Computed values

cubic rubidium tetrahydridoborate (F-43m) by vdW-DF-cx → single-crystal elastic constant C33 32.9 GPa, single-crystal elastic constant C44 5.2 GPa, single-crystal elastic constant C66 5.2 GPa
Cs2Sb (Pnma), using the r2SCAN-rVV10 relaxed structure by G0W0 from r2SCAN → theoretical smallest direct gap 1.32 eV
brownmillerite Sr2Co2O5 (Ima2) by PBE+U → bulk modulus B 86 GPa
half-Heusler LuPtBi (F-43m) by r2SCAN+D4 → a-axis length 6.602 Å; vs experiment: a = 6.58 Å (half-Heusler (MgAgAs type), single crystal, X-ray diffraction)